Simulation summary

ordered In0.6Al0.4P0.4As0.6 (Imm2)
functional: DD-RSH-CAM
calculated widest DOS gap near the Fermi level EF: 1.481 eV
calculated energy separation between the highest filled and lowest empty states: 1.481 eV

Ba7Sb4O (C2/m), neutral vacancy on the Sb sublattice (7-fold site), 36-atom supercell
functional: DFT-HSE06
calculated widest DOS gap near the Fermi level EF: 0.644 eV
net spin magnetisation per cell: 1 Bohr magnetons
max. atomic spin moment ms: 0.014 Bohr magnetons

NaAg2AlF6 (R-3)
functional: DFT-HSE06
calculated widest DOS gap near the Fermi level EF: 4.433 eV
calculated energy separation between the highest filled and lowest empty states: 4.433 eV

Sb2VO5 (P-1)
functional: DFT-HSE06
remark: doubtful
calculated widest DOS gap near the Fermi level EF: 3.204 eV

MgFe2P2O8 (P1)
functional: DFT-HSE06
remark: doubtful
calculated widest DOS gap near the Fermi level EF: 3.232 eV
calculated energy separation between the highest filled and lowest empty states: 3.232 eV

Zn5In2S8 (I-4m2), Au substituting for Zn (site 2 of 2), 1 in 10
functional: WC
calculated widest DOS gap near the Fermi level EF: 1.101 eV
calculated energy separation between the highest filled and lowest empty states: 0.000 eV
lab value: undoped Zn5In2S8 (hexagonal): band gap = 2.84 eV

chalcopyrite CuBS2, Zn incorporated on the Cu sublattice, dopant: Zn, 6.25%
functional: PBEsol+D3
calculated widest DOS gap near the Fermi level EF: 1.750 eV
calculated energy separation between the highest filled and lowest empty states: 0.000 eV
lab value: CuBS2 (I-42d): optical gap = 3.61 eV (at an unstated temperature, by diffuse reflectance, on a powder)

InGaAlP3 (P21)
functional: DD-r2SCANH
calculated widest DOS gap near the Fermi level EF: 2.434 eV
calculated energy separation between the highest filled and lowest empty states: 2.434 eV

CdSiP2 chalcopyrite, W incorporated on the Cd sublattice, sublattice concentration 1/8
functional: DFT-HSE06
remark: doubtful
calculated widest DOS gap near the Fermi level EF: 0.935 eV
lab value: undoped CdSiP2 (I-42d): band gap = 2.2 eV

Ga3Al3PAs5 (P1)
functional: HSE12s
calculated widest DOS gap near the Fermi level EF: 2.012 eV
calculated energy separation between the highest filled and lowest empty states: 2.012 eV

HfS3 (P21/m)
functional: mTASK
calculated widest DOS gap near the Fermi level EF: 2.095 eV
calculated energy separation between the highest filled and lowest empty states: 2.095 eV
lab value: band gap = 1.95 eV

MgCd3Zn2O6 (R3), Hg substituting for Cd, 1 in 12
functional: BEEF-vdW
calculated widest DOS gap near the Fermi level EF: 0.424 eV
calculated energy separation between the highest filled and lowest empty states: 0.424 eV

cubic TlMnCl3
functional: DD-PBE0
calculated widest DOS gap near the Fermi level EF: 5.409 eV
calculated energy separation between the highest filled and lowest empty states: 5.409 eV
max. atomic spin moment ms: 4.566 Bohr magnetons
lab value: TlMnCl3 (phase not stated): ordered moment = 4.7 μB (for Mn, 4.2 K, neutron diffraction)

CsTlBr2 (R-3m)
functional: DFT-PBEsol
calculated widest DOS gap near the Fermi level EF: 3.064 eV
calculated energy separation between the highest filled and lowest empty states: 3.064 eV

In5NP4 (I-4), neutral vacancy on the In sublattice (next to 1 N), 30-atom supercell
functional: DFT-r2SCAN
calculated widest DOS gap near the Fermi level EF: 0.305 eV
calculated energy separation between the highest filled and lowest empty states: 0.000 eV

CaLu2O4 (Cmcm), Sb incorporated on the Ca sublattice, sublattice concentration 1/4
functional: DFT-PBEsol
calculated widest DOS gap near the Fermi level EF: 2.165 eV
calculated energy separation between the highest filled and lowest empty states: 0.439 eV